r²SCAN gives orthorhombic Sc3Pt2Al (space group Immm, orthorhombic) (-3% biaxial strain in the (001) plane) (remark: without LO-TO splitting) a highest zone-center phonon of 407 cm⁻¹. GGA-PBEsol gives tetragonal Ba4Ge3O10 (space group I4/mmm, tetragonal) (-0.75% uniaxial strain along [110]) a lowest optical phonon at the zone centre (negative if imaginary) of 64.52 cm⁻¹. DFT-LDA predicts that rhombohedral Sn4SSe3 (space group R-3m, rhombohedral) has a calculated band gap of 0.00 eV. In experiments on Sn4SSe3 (alloy, Pnma), the band gap is 0.94 eV (300 K). r²SCAN gives triclinic Ba2YLuO5 (space group P1, triclinic) (remark: doubtful) a hole mass (harmonic mean over directions) of 0.964 m_e. HSE gives HgZnSe2 (space group P-4m2) (at 6 GPa) a calculated smallest direct gap of 1.127 eV. r²SCAN+SOC gives orthorhombic GaBPSb (space group I212121, orthorhombic) a volume of 18.9 Å³ per atom. r²SCAN predicts that rhombohedral TaNbCo3Cu (space group R3m, rhombohedral) (+1.5% biaxial strain in the (0001) plane) has a strain normal to the (0001) plane of -1.095 %. GGA-PBEsol predicts that cubic BaSnO3 (space group Pm-3m, cubic) has a Poisson's ratio (Hill average) of 0.237, a longitudinal speed of sound in a polycrystal of 6.240 km/s, a transverse speed of sound in a polycrystal of 3.661 km/s and an elastic Debye temperature of 500.9 K. In the lab, it shows a Poisson's ratio of 0.22 (ceramic, 298 K, 95% dense, derived from measured E and G), a longitudinal speed of sound of 6373 m/s, or 6.373 km/s (cubic, ceramic, ultrasonic pulse-echo), a transverse speed of sound of 3814 m/s, or 3.814 km/s (ceramic, 95% dense, ultrasonic pulse-echo) and a Debye temperature of 522 K (cubic, ceramic, from elastic constants, about 95% dense, ultrasonic pulse-echo).